| formula | space group | case | method | remark | result | measured |
|---|---|---|---|---|---|---|
| CuRb5Sb2 | #166 | - | HSE06 | - | mean atomic volume 41 Å³ per atom | - |
| TiMo2VS8 | P3m1 | P substituting for S (site 2 of 8), 1 in 24 | vdW-DF2 | - | DOS within ~0.4 eV of E_F 0.283 states/eV per atom; spin polarization near E_F -5.84 %; total spin moment m_s of the cell 3.648 Bohr magnetons; largest local magnetic moment (spin contribution) 0.929 Bohr magnetons | - |
| (1 0 0) FrK2NbO4 surface | #121 | d_slab = 13.0 Å | HSE06 | - | γ_surf 0.3 J/m^2 | - |
| Pt5Se7Te3 | #156 | V(Pt)^{0} (site 2 of 5), 45-atom supercell, elemental reference states | BEEF-vdW | doubtful: it includes the strain energy of another functional's geometry | formation energy E_f 1.8 eV | - |
| (1 0 0) Ca2Ni surface | #63 | d_slab = 8.3 Å | r²SCAN | - | workfunction 2.7 eV | - |
| As3Ga5In2P4 | #8 | Sn(Ga) (site 2 of 5), on 1 of 10 sublattice sites | HSE06 | - | calculated largest energy gap near the Fermi level 1.226 eV; calculated energy of the lowest unoccupied state relative to the highest occupied state 0.000 eV | - |
| VRuCoSi3 | R3m | Pt substituting for Ru, 1 in 4 | HSE12s | - | DOS within ~0.4 eV of E_F 0.379 states/eV per atom | - |
| A15 GeV3 | #223 | Ru(Ge), on 1 of 8 sublattice sites | PBEsol | - | DOS within ~0.4 eV of E_F 1.122 states/eV per atom | - |
| Ba3N2NiO | #123 | V(Ba)^{0} (6-fold site), 28-atom supercell, elemental reference states | r²SCAN+rVV10 | - | formation energy E_f 4.3 eV | - |
| Ta3In | - | (110) film, about 7 Å thick, with Mg for the outermost In | PBEsol | - | DOS within ~0.2 eV of E_F 1.060 states/eV per atom | - |
| juangodoyite C2CuNa2O6 | - | Mn(Na), on 1 of 8 sublattice sites | HSE12s | doubtful | calculated largest energy gap near the Fermi level 1.369 eV | - |
| C2Ta2V | #71 | - | PBEsol | - | mean atomic volume 12 Å³ per atom | - |
| Cu5Pd3 | #65 | - | r²SCAN | - | mean atomic volume 13 Å³ per atom | - |
| GaIn7Sb8 | #25 | V(In)^{0} (site 1 of 5), 32-atom supercell | r²SCAN | - | average outward relaxation of the first-neighbor shell around the defect -0.299 angstrom; largest atomic shift in the host crystal 0.313 angstrom | - |
| ScSe | #187 | - | PET-MAD-S 1.6 (machine-learned potential) | - | mean atomic volume 21 Å³ per atom | ScSe (Fm-3m): volume 20.09 Å³/atom (diffraction) |
| (1 0 1) BiO2Zr2 surface | #139 | d_slab = 10.6 Å | LDA | doubtful: it includes the strain energy of another functional's geometry | γ_surf 1.4 J/m^2 | - |
| Nb5B2As | Fmmm | neutral Nb vacancy (3-fold site), 32-atom cell | LDA | - | DOS within ~0.4 eV of E_F 0.422 states/eV per atom | - |
| Pt3V | #221 | - | MS1 | - | DOS within ~0.4 eV of E_F 1.013 states/eV per atom; spin polarization near E_F 69.35 %; largest local magnetic moment (spin contribution) 1.630 Bohr magnetons | Pt3V (phase not stated): ordered moment 1 μB (for V, 1.7 K, atomically ordered) |
| Al2O6W | #136 | - | DD-RSH-CAM | - | calculated largest energy gap near the Fermi level 4.140 eV; calculated energy of the lowest unoccupied state relative to the highest occupied state 4.140 eV | - |
| NbO14TaY6 | #12 | V(O)^{0} (site 2 of 5), 44-atom supercell, elemental reference states | LDA | doubtful: it includes the strain energy of another functional's geometry | formation energy E_f 6.0 eV | - |
| X1-Lu2O5Si | - | Y(Lu) (site 2 of 2), on 1 of 8 sublattice sites | PBEsol | - | calculated largest energy gap near the Fermi level 4.505 eV; calculated energy of the lowest unoccupied state relative to the highest occupied state 4.505 eV | undoped Lu2O5Si (C2/c): optical gap 6.6 eV (8 K) |
| AuPdSc2 | #123 | Hf(Sc), on 1 of 16 sublattice sites | HSE06 | - | DOS within ~0.4 eV of E_F 0.531 states/eV per atom | - |
| Na2CS3 | C2/c | neutral S-on-C antisite, 36-atom cell, from the pure elements | HSE06 | doubtful: it includes the strain energy of another functional's geometry | formation energy E_f -0.1 eV | - |
| CoCuPt | #99 | - | PBEsol | - | ΔH_f 0.0 eV atom⁻¹ | - |